Calculated properties

At the DFT (PBEsol) level, a (10-10) slab of PtTe (P63/mmc, No. 194) (thickness t = 14.6 Å) shows a surface energy of 0.5 J/m2.
According to PW91, a (11-20) slab of hexagonal diamond silicon (d_slab = 7.7 Å, hydrogen termination) has a calculated band gap of 1.7 eV. In the lab, bulk Si (4-layer polytype, P63/mmc) shows a band gap of 1.2 eV (optical transmission).
At the DFT (PBEsol) level, O substituting for N (site 1 of 2) in Sc2InN3 (Immm) (1 in 15) shows a substitution energy of -2.4 eV.
At the DFT (PBE) level, Sb substituting for Ge (site 2 of 2) in GeSi2N4 (Pm) (1 in 4) shows a net spin moment of the cell of 1 μB and a largest spin moment on one atom of 0.507 μB.
According to DFT (PBEsol), the (110) surface of Ti2AgCu (P4mm) (8.9 Å film) has a surface energy of 1.9 J/m2.
According to PBEsol+D3(BJ), a (100) slab of AgInCuSn (Pmn21, No. 31) (thickness t = 4.1 Å) (remark: doubtful) has a density of states within about 0.2 eV of the Fermi level of 0.450 states/eV per atom.
At the DFT (PBEsol) level, the (010) surface of In3AlGaAs5 (Cm) (4.2 Å film) shows an electron affinity of 3.6 eV.
According to MACE-MPA-0 (machine-learned potential), BaSr2PbO (P4/mmm, No. 123) has a shear modulus (Hill average) of 28.17 GPa, a Young's modulus (Hill average) of 68.84 GPa, a highest zone-centre vibration of the computed cell of 178.8 cm⁻¹, an energy of mixing from Ba3PbO and Sr3PbO in the Pm-3m structure of 18.24 meV/atom, a Poisson's ratio (Hill average) of 0.222 and a longitudinal speed of sound in a polycrystal of 3.653 km/s.
At the DFT (PBEsol) level, a neutral indium vacancy defect (Vac(In)) (site 1 of 2) in ordered Sc0.25In0.5Ga0.25N (P3m1, No. 156) (supercell of 32 atoms) shows a mean outward shift of the defect site's first shell of neighbours of 0.151 Å and a largest shift of a host atom of 0.231 Å.
At the PET-OMat-S (machine-learned potential) level, a (100) slab of epsilon-Au3In (thickness t = 7.1 Å) shows a surface energy of 0.5 J/m2.
At the PET-OMat-S (machine-learned potential) level, Co3NiAl4 (Im-3m) shows an elastic Debye temperature of 527.6 K.
According to HSE06 hybrid DFT, the (100) surface of GeSi2 (I-4m2) (7.9 Å film, hydrogen-capped) has a calculated band gap of 1.9 eV.